| crystal | symmetry | system | method | remark | result | measured |
|---|---|---|---|---|---|---|
| Zr3RuO | - | (110)-oriented slab, thickness t ≈ 9 Å (ordered-cell indices), Ti substitution at the outermost Zr sites | HSE06 | doubtful: this k-mesh is coarse for a metal | electron work function 3.3 eV | - |
| Ti3Ru2 | P4/mmm | (110) surface, 6.5 Å film | HSE12 | - | theoretical band gap Eg 0.0 eV | - |
| Pd5Au4Ag2 | P-1 | (010) surface, 14.5 Å film | HSEsol | - | electron work function 5.1 eV | - |
| Cu3Sn | - | (0001)-oriented slab, about 8 Å thick, with antimony in place of the outermost tin | PBEsol | - | electron work function 4.5 eV | - |
| SrMgPtGa2 | Imm2 | (100) surface, 8.7 Å film | HSE03 | - | electron work function 3.6 eV | - |
| AlB3P2As2 | P3m1 | substitutional selenium on the phosphorus site (site 1 of 2), on 1 of 8 sublattice sites | PBEsol | - | substitution energy E_sub 1.7 eV | - |
| RhPt2Ga2 | P-3m1 | - | PBEsol | - | B0 191 GPa | - |
| Cs2LaAgI6 | - | (10-10) film, about 7 Å thick | HSE06 | - | EA 2.2 eV | - |
| Ba5Bi2P | P-1 | substitutional carbon on the phosphorus site, on 1 of 4 sublattice sites | PET-OMAD-S (machine-learned potential) | - | substitution energy E_sub 4.1 eV | - |
| BaCu2Si | P63/mmc | (11-20) slab, 10.3 Å thick | HSE12s | - | electron work function 2.8 eV | - |
| alpha-MoTe2 | - | substitutional iridium on the molybdenum site, on 1 of 8 sublattice sites | PET-OMat-S (machine-learned potential) | doubtful: it includes the strain energy of another functional's geometry | substitution energy E_sub 1.5 eV | - |
| wolframite-type InVO4 | P2/c | Be substituting for In, 1 in 4 | MS-PBEl | - | theoretical maximum gap around the Fermi energy 1.543 eV; theoretical energy of the lowest unoccupied state relative to the highest occupied state 0.651 eV | - |
| CeNbO4 | C2/c | (010) surface, 16.8 Å film | PBEsol | - | near-Fermi-level density of states (DOS, window half-width ≈ 0.2 eV) 1.320 states/eV per atom; electron spin polarization in an energy window around EF 97.16 %; maximum spin magnetic moment on a single atom 0.871 μ_B | - |
| BaEu2NiO5 | Immm | - | PBEsol | - | lattice parameter a 3.761 Å; b lattice parameter 5.780 Å; c-axis length 11.29 Å; volumetric mass density 7.849 g cm⁻³; mean nearest-neighbor separation 2.174 Å; shortest interatomic distance d_min 1.880 Å | a = 3.802, b = 5.854, c = 11.512 Å (diffraction, on the paper's own axes) |
| double perovskite Ca2AlTaO6 | - | (010) slab, 8.1 Å thick | rev-vdW-DF2 | - | EA 2.9 eV | - |
| LiO2 | Pbca | (100) slab, 7.7 Å thick | PBEsol | - | electron work function 5.4 eV | - |